Simulation summary

Within r²SCAN, C3Si (space group P-4m2, #115) is found to have a bulk modulus of 288 GPa.
PbCaF4 (space group R-3m, #166) was studied in GGA-PBEsol, where its bulk modulus equals 81 GPa.
Al2GaP2Sb (space group P3m1, #156) was studied in GGA-PBE, where its bulk modulus equals 64 GPa.
hafnium silicate (space group I-4m2, #119) was studied in DFT-LDA, where its bulk modulus equals 224 GPa.
Within GGA-PBEsol, Te (space group P4/mmm) is found to have a bulk modulus of 59 GPa. When Te (P3121) is measured, the bulk modulus is 23 GPa (298 K).
VWO4 (space group Cmmm, #65) was studied in MACE-MPA-0 (machine-learned potential) (remark: not the ground state; doubtful: it relaxed to a cell whose proportions differ from the given one's by over 8%), where its bulk modulus equals 186 GPa.
Sc (space group Fm-3m) was studied in PET-OMAD-S (machine-learned potential), where its bulk modulus equals 49 GPa. When Sc (P63/mmc) is measured, the bulk modulus is 56.6 GPa (CRC Handbook value).
B2 ruthenium aluminide (space group Pm-3m, #221) was studied in GGA-PBE, where its bulk modulus equals 199 GPa. As measured, it has a bulk modulus of 208 GPa (polycrystal, experimental column of Table 8).
CdLiC12 (space group P6/mmm, #191) was studied in GFN1-xTB (tight binding), where its bulk modulus equals 114 GPa.
hexagonal diamond silicon was studied in r²SCAN, where its bulk modulus equals 97 GPa. When Si (Fd-3m) is measured, the bulk modulus is 99 GPa (experimental reference value).
Within GGA-PBEsol, SnGe2SiO8 (space group C2) is found to have a bulk modulus of 14 GPa.
MnLi2Cl4 (space group Fmmm, #69) was studied in MACE-MPA-0 (machine-learned potential), where its bulk modulus equals 35 GPa.
Within PET-OMat-S (machine-learned potential), SrCuGaP2 (space group I-4m2) is found to have a bulk modulus of 61 GPa.
zinc-blende cadmium selenide was studied in GGA-PBE, where its bulk modulus equals 45 GPa. In experiments on CdSe (P63mc), the bulk modulus is 53 GPa.
Within GFN1-xTB (tight binding), Al2Ga4PAs5 (space group Cm, #8) is found to have a bulk modulus of 58 GPa.
Within revPBE, CuZnO2 (space group P3m1) is found to have a bulk modulus of 124 GPa.
Within GGA-PBE, Cd4SSeTe2 (space group P3m1, #156) is found to have a bulk modulus of 41 GPa.
Within Stillinger-Weber (force field), Cd3Hg2Te5 (space group R3m) is found to have a bulk modulus of 42 GPa.
Within GGA-PBEsol, L12-ordered AgAu3 is found to have a bulk modulus of 160 GPa.
Within GGA-PBEsol, LaGa2 (space group P6/mmm) (on the lattice of YGa2) is found to have a bulk modulus of 118 GPa.
Within Stillinger-Weber (force field), mercury sulfide (space group P63mc, #186) is found to have a bulk modulus of 69 GPa. In experiments on HgS (phase not stated), the bulk modulus is 68.6 GPa.
aluminum (space group Fm-3m, #225) was studied in EAM (force field), where its bulk modulus equals 75 GPa. As measured, it has a bulk modulus of 75 GPa (293 K).
Within SevenNet-0 (machine-learned potential), Zn2RbBO3Br2 (space group R32, #155) is found to have a bulk modulus of 27 GPa.
IrNi (space group P4/mmm) (on the lattice of CoNi) was studied in r²SCAN, where its bulk modulus equals 620 GPa.
SnSi3 (space group R3m, #160) was studied in GGA-PBEsol, where its bulk modulus equals 73 GPa.
Within PET-OMat-S (machine-learned potential), Al5Cu2Ni2Ir (space group Cm, #8) is found to have a bulk modulus of 140 GPa.
Ba3PbO (space group Pm-3m) (on the lattice of Sr3PbO) was studied in GGA-PBEsol, where its bulk modulus equals 81 GPa.
Sc2GeSiO7 (space group Cm) was studied in MACE-MPA-0 (machine-learned potential), where its bulk modulus equals 148 GPa.
SnGe4SiN8 (space group R3m) was studied in GGA-PBEsol, where its bulk modulus equals 229 GPa.
CdZn3Te4 (space group P-43m, #215) was studied in AM05, where its bulk modulus equals 45 GPa.
Within MACE-MPA-0 (machine-learned potential), diamond-cubic germanium (space group Fd-3m, #227) is found to have a bulk modulus of 73 GPa. Measurements on it find a bulk modulus of 77 GPa (298 K).
Within vdW-DF, TiLiO2 (space group P4/mmm, #123) is found to have a bulk modulus of 173 GPa.